First-principles data

crystal, space group, system, experimental value, functional, result
CaTe, "P6₃/mmc, #194", -, CaTe (Fm-3m): volume = 31.93 Å³/atom (diffraction), HSE, volume per atom 32.8 Å3/atom
CdMgSTe, "R3m, #160", (0001)-plane biaxial strain: -1%, -, GGA-PBEsol, volume per atom 28.0 Å3/atom
Zn₂AgCuRb₂Se₄, "C2/m, #12", -, -, LDA, calculated Eg 1.38 eV
Na₂KSbSeS₃, "Cm, #8", -, -, PET-OMAD-S+D3(BJ) (machine-learned potential), "modulus of rigidity (Hill average) 14.65 GPa; isotropic Young's modulus in the Voigt–Reuss–Hill (VRH) scheme 36.52 GPa; Poisson's ratio νH in the Hill approximation 0.247; polycrystalline longitudinal sound velocity 3.588 km s⁻¹; speed of sound (shear waves, polycrystal) 2.080 km s⁻¹; θD from the mean sound velocity 240.2 K"